Simulation summary

We ran DFT-HSE06 on Ru₂AsP (P2₁/m) and found that its calculated electronic band gap is 0.00 eV.
We ran DFT-r2SCAN on BaPd2GeSi (Cc) and found that its density is 6.68 g cm⁻³, its E_coh per atom is 4.49 eV/atom and its total density of states (TDOS) at E_F is 0.343 per eV per atom.
When Sb₂TeSe₂ (Pnma) is calculated with r²SCAN+rVV10, the magnetic moment is 0.00 Bohr magnetons per atom.
We ran DFT-r2SCAN on the (012) surface of Ir2Si (Pnma) and found that its γ_surf is 2.25 J m⁻².
We ran DFT-r2SCAN on Y₂CuAu₃ (Cm) and found that its cell volume per atom is 20.6 Å3/atom.
When Fe₆SiSb₃ (P6₃/m) is calculated with DFT-r2SCAN, the maximum local magnetic moment is 2.70 μ_B, the volume magnetization μ_0M is 1.07 T, the absolute spin polarisation at the Fermi level is 45 % and the energy gain of the FM state over the most stable alternative spin configuration is 71 meV per magnetic atom.
We ran DFT-r2SCAN on Gd₂Si₂O₇ (gadolinium pyrosilicate) (P2₁/c) and found that its heat of formation is -3.43 eV/atom.
When the (-111) surface of GeH2TeO6 (P1) is calculated with r²SCAN+D4, the γ_surf is 0.55 J m⁻².
When RbLaO(CO₃) (P6̄m2) is calculated with DFT-PBEsol, the calculated electronic band gap is 3.23 eV.
When K3BiSe3 (P213) is calculated with the study of doping limits (r²SCAN+rVV10, against HSE06's band edges), the p-type doping limit relative to the valence band maximum is 0.36 eV, the n-type pinning energy below the CBM is 0.41 eV and the larger of the n-type and p-type doping limits is 0.41 eV.
We ran r²SCAN+rVV10 on SrCu₂SiSe₄ (I4̄2m) and found that its heat of formation is -0.83 eV/atom.
When the (10-10) surface of Mg4CdS5 (P63/mmc) is calculated with r²SCAN+rVV10, the γ_surf is 0.94 J m⁻².
We ran DFT-HSE06 on La₂HfTaO₇F (P1̄) and found that its calculated direct band gap is 5.93 eV, its density is 7.60 g cm⁻³ and its energy above the convex hull of competing phases is 35 meV/atom.
When the (001) Ba₈Pd₈O₂₃ surface (P1̄) (on: cation) is calculated with DFT-r2SCAN, the E_ad of CO on a metal(loid) cation is -1.25 eV, the E_ad of H₂O on a metal(loid) cation is -1.07 eV and the relative energy of adsorption ΔE_ad(CO) − ΔE_ad(H₂O) at a surface metal or metalloid ion is -0.18 eV.
When the (100) surface of MgB2C2 (Pbcn) is calculated with DFT-r2SCAN (remark: on (100), C next to Mg, H to C), the r2SCAN final-state (FS) energy of CH₄ split into neighbouring adsorbates is -0.69 eV.
We ran r²SCAN+rVV10 on GaAlSb₂ (I4̄2d) and found that its calculated electronic band gap is 1.10 eV.
When NaAlSe₂ (Cc) is calculated with DFT-r2SCAN, the hydrogenic donor ionization energy E_D is 33.39 meV, the a_B* of a hydrogen-like donor is 19.2 Å and the static relative permittivity ε_r screening a point charge is 11.5.
We ran DFT-r2SCAN on the (112̄2) ScZr₇Al₆ surface (P6̄m2) and found that its work function φ is 3.75 eV.
When GdAgMg₈Hg₂₂Te₃₂ (P4̄2m) is calculated with r²SCAN+rVV10, the heat of formation is -0.40 eV/atom.
We ran DFT-r2SCAN on the (011̄3) wurtsalt ZnZrN₂ surface (remark: may be polar) and found that its γ_surf is 1.64 J m⁻².
We ran DFT-r2SCAN on the (114) LiMg₆Ni surface (I4/mmm) (spin-unpolarized) and found that its work function φ is 3.90 eV.
When Zr3O (R-3c) is measured, the volume is 17.83 Å³/atom (diffraction). When Zr₃O (R3̄c) is calculated with DFT-r2SCAN, the cell volume per atom is 18.0 Å3/atom.
We ran evGW0 from r²SCAN on Ca₂Hf₇O₁₆ (R3̄) and found that its smallest direct gap from eigenvalue self-consistent GW0 is 6.81 eV.
When the (111) surface of Dy₂O₃ (dysprosium oxide) (Pbcn) is calculated with DFT-r2SCAN, the γ_surf is 1.46 J m⁻².